RuNiGe2 in P4/mmm / SevenNet-l3i5 (machine-learned potential) / bulk elastic modulus 166 GPa
B2 MgSc, +1% uniaxial strain along [110] / DFT (LDA) / atomic volume 22 Å^3/atom
Pb4S3Se in R-3m, -3% biaxial strain in the (0001) plane, other dimensions held / PET-OMat-S (machine-learned potential) / E_strain 17.91 meV atom⁻¹ / direction-averaged in-plane stress σ_ip (positive for tension) -3.711 GPa
NiFe in Pm-3m / revPBE / D(E) averaged from about 0.2 eV below to about 0.2 eV above E_F 1.578 states/eV per atom / near-E_F spin polarization -80.94 % / largest single-site spin moment (m_max) 2.846 μ_B; vs measured: NiFe (alloy, Fm-3m): ordered moment = 2.6 μB (for Fe, neutron diffuse scattering)
Ga2TeSe in P3m1, +0.8% biaxial strain in the (0001) plane / MACE-MPA-0+D3(BJ) (machine-learned potential) / E_strain 0.885 meV atom⁻¹ / direction-averaged in-plane stress σ_ip (positive for tension) 0.651 GPa
ScMg2TaS6 in Fm-3m / DFT-PBE / enthalpy of formation -0.7 eV per atom
Ca2Pb3Si3 in P-4m2 / DFT-PBEsol / atomic volume 23 Å^3/atom
Ti5CoAl10 in P4mm / PET-OMat-S (machine-learned potential) / enthalpy of formation -0.4 eV per atom
epsilon-indium(II) selenide / PET-OMat-S+D3(BJ) (machine-learned potential) (remark: without LO-TO splitting) / ω_max(Γ) 221 cm-1; vs measured: highest zone-centre phonon = 226 cm⁻¹ (Raman scattering)
Zn5S2SeTe2 in R3m / Stillinger-Weber (force field) (remark: without LO-TO splitting) / ω_max(Γ) 440 cm-1
WO2 (tungsten(IV) oxide) in P42/mnm, on the lattice of RuO2 / PET-MAD-S 1.6 (machine-learned potential) / stiffness matrix element C11 132.6 GPa / stiffness matrix element C12 630.5 GPa / stiffness matrix element C13 444.5 GPa / stiffness matrix element C33 273.0 GPa / stiffness matrix element C44 -4.44 GPa
PbGe9 in Imm2 / GFN1-xTB (tight binding) / D(E) averaged from about 0.2 eV below to about 0.2 eV above E_F 0.046 states/eV per atom / Hill-averaged shear modulus G_H 28.67 GPa / modulus of elasticity (Hill average) 74.94 GPa
Sb2GeO5 in Cmc21, +1.5% shear strain between [100] and [001] / DFT-PBE / calculated energy band gap 2.2 eV
AuAgAl4 in Cccm / DFT-PBE / D(E) averaged from about 0.4 eV below to about 0.4 eV above E_F 0.336 states/eV per atom
WMoSe4 in P-6m2 / DFT-r2SCAN (remark: doubtful: it includes the strain energy of another functional's geometry) / enthalpy of formation -0.7 eV per atom
WMoS4 in R3m, +3% uniaxial strain along [11-20], other dimensions held / GFN1-xTB (tight binding) (remark: doubtful: it relaxed to a cell whose proportions differ from the given one's by over 8%) / orientationally averaged effective hole mass (harmonic average) 0.641 mₑ / E_strain 7.924 meV atom⁻¹ / uniaxial stress (tension positive) 4.782 GPa
InCu3O2 in R-3m / SevenNet-0 (machine-learned potential) (remark: doubtful: it relaxed to a cell whose proportions differ from the given one's by over 8%) / Hill-averaged shear modulus G_H 14.80 GPa / modulus of elasticity (Hill average) 41.70 GPa / stiffness matrix element C11 100.7 GPa / stiffness matrix element C12 57.68 GPa / stiffness matrix element C13 61.29 GPa / stiffness matrix element C33 132.1 GPa
α-cristobalite silicon(IV) oxide in P41212, -1% uniaxial strain along [001] / SevenNet-l3i5 (machine-learned potential) / softest optical mode frequency at q = 0 (negative if unstable) 35.94 cm-1
CdZnSSe in P3m1, at 4 GPa / DFT (LDA) / calculated E_g (direct) 0.887 eV; vs measured: Cd0.5Zn0.5S0.5Se0.5 (wurtzite, P63mc): band gap = 2.45 eV (film, 300 K, optical transmission)
Au4OS in P-43m / DFT-r2SCAN / enthalpy of formation -0.1 eV per atom
Mo3SSe3Te2, sheet, +1% biaxial strain in its plane / revPBE (remark: doubtful) / valence band maximum below the vacuum level 5.2 eV
AgSb2GaSe5 in P3m1 / PW91 (remark: doubtful: it includes the strain energy of another functional's geometry) / enthalpy of formation -0.3 eV per atom
CdSnSbBi in Pmm2, -2% biaxial strain in the (100) plane / DFT (LDA) / D(E) averaged from about 0.2 eV below to about 0.2 eV above E_F 0.463 states/eV per atom / ⟨v_F⟩ 6.922 10⁵ m/s
WTi3O8 in Cmmm / revPBE / total magnetic moment per atom 0.1 Bohr magnetons per atom